Compound  Space group  Case  measured  Theory  Remark  Result
FeSi-type chromium monogermanide  -  (001) surface, 9.4 Å film  -  LDA  doubtful  DOS within ~0.2 eV of EF 0.920 states/eV per atom; spin polarization near EF 9.72 %; largest local magnetic moment (spin contribution) 0.989 μ_B
InNbO4  P2/c  Pt substituting for In, 1 in 8  -  r2SCAN  -  cell spin magnetic moment 1 μ_B; largest local magnetic moment (spin contribution) 0.538 μ_B
CuAgC8N6  #8  -  -  HSE06+D3  -  calculated density 2.374 g/cm³; mean nearest-neighbour distance 1.296 Å; length of lattice vector a 11.82 Å; lattice parameter b 7.841 Å; unit-cell edge length c 5.981 Å; β (conventional cell) 117.4 deg
orthorhombic AgCNS  -  Au replacing Ag, 1 in 8  AgCNS (C2/c): band gap = 3.4 eV (powder, nanostructure, diffuse reflectance)  TPSSh  -  calculated width of the largest electronic gap close to EF 3.479 eV; calculated gap between the highest occupied and lowest unoccupied levels 3.479 eV
WCr2BiO8  #65  neutral Cr-site vacancy, 24-atom cell  -  HSE06  -  DOS within ~0.4 eV of EF 0.114 states/eV per atom; spin polarization near EF 53.38 %; cell spin magnetic moment 4.151 μ_B; largest local magnetic moment (spin contribution) 2.409 μ_B
ordered CsCl0.75Br0.25  #139  -  -  r2SCAN  -  ΔEf -2.20 eV/atom
YBiO3  #148  (0001) surface, 14.8 Å film  -  PBEsol  -  ionisation energy 6.20 eV
MAX-phase Ti2GaC  -  (10-10) surface, 7.9 Å film  -  PBEsol  -  work function 3.93 eV
Pd2Ge3  Pnma  -  -  r²SCAN+SOC  doubtful: it includes the strain energy of another functional's geometry  ΔEf -0.26 eV/atom
MnFe2CuTe4  #111  -  -  PBEsol  not the ground state  atomic volume 21.9 Å3/atom
Pb3Sn2SeTe4  #8  P replacing Te (site 2 of 4), 1 in 12  -  MS2  -  calculated gap between the highest occupied and lowest unoccupied levels 0.000 eV
ScIn3C2S2  #166  -  -  PET-OMat-S (machine-learned potential)  -  elastic stiffness constant C44 48.42 GPa; highest zone-center phonon frequency of the computed cell 497.4 cm⁻¹; ΔE_mix vs. R-3m Sc2CS and R-3m In2CS 31.27 meV per atom; polycrystalline Poisson's ratio ν (Hill average) 0.260; aggregate compressional wave velocity VP 5.553 km/s; polycrystalline transverse sound velocity 3.163 km/s